formula & symmetry & system & method & remark & net magnetic moment [μB/atom] & measured \\
\hline
Ba₂RuNbO₆ & Fm-3m & - & DFT-LDA & - & 0.10 & - \\
ordered FeCo₂In₀.₅Al₀.₅ & R-3m & - & WC & - & 1.26 & - \\
TiMo₂ReS₈ & P3m1 & +1% (0001) biaxial strain & PBE+D3(BJ) & - & 0.05 & - \\
VSnS₄ & P2/m & -0.75% (100) biaxial strain & PBE+D3(BJ) & not the ground state & 0.00 & - \\
pyrophanite (manganese titanate) & - & - & r2SCAN meta-GGA & not the ground state & 1.00 & - \\
ordered Hf₀.₅Ti₀.₅N & P-6m2 & -3% (10-10) biaxial strain & DFT-LDA & - & 0.00 & - \\
CaMnInF7 & C2/c & - & PBE+U & - & 0.50 & - \\
RhPtCu₂ & P4/mmm & same cell size and shape as RhPtAl₂ & DFT (PBEsol) & - & 0.25 & - \\
PtPdNi₂ & C2/m & - & DFT (PBEsol) & - & 0.51 & - \\
HgVSbO₄ & P4₃22 & - & r2SCAN meta-GGA & - & 0.00 & - \\
Li₅CrSi₂O₈ & C2 & - & r2SCAN meta-GGA & - & 0.19 & - \\
HfWFe₂ & P4/mmm & - & LAK & - & 0.64 & - \\
FeV2O5 & Cmcm & - & r2SCAN meta-GGA & - & 0.79 & - \\
manganese telluride & - & sheet & LDA (VWN) & - & 0.71 & - \\
CsCoCrF₇ & Cmcm & - & r2SCAN meta-GGA & - & 0.00 & - \\
Fe₃Co₂Pt & P-3m1 & - & optB86b-vdW & - & 2.01 & - \\
Sc₂TiFeO₆ & Amm2 & - & r2SCAN meta-GGA & - & 0.40 & - \\
ordered Ba₀.₅Sr₀.₅MnO₃ & P-6m2 & in the ferromagnetic phase & PBEsol+U & - & 0.60 & - \\
LaPdFeGe₂ & F222 & -2.4% (001) biaxial strain & r2SCAN meta-GGA & - & 0.00 & - \\
RuCo₅ & P2/m & uniaxially strained by +0.5% along [010] & DFT (PBE) & - & 1.40 & - \\
K2Na3NiO4 & Pmn21 & - & PBE+U & - & 0.00 & - \\
Sc₃V₃Tl₂C₂ & P-4m2 & -1% (110) biaxial strain & DFT (PBE) & - & 0.28 & - \\
dimanganese antimonide & P-62m & - & LAK & - & 2.29 & Mn2Sb (P4/nmm): saturation moment per atom 0.553 μB (polycrystal, SQUID magnetometry) \\
Ba₂RuTaO₆ & P4/mmm & - & r2SCAN meta-GGA & - & 0.11 & - \\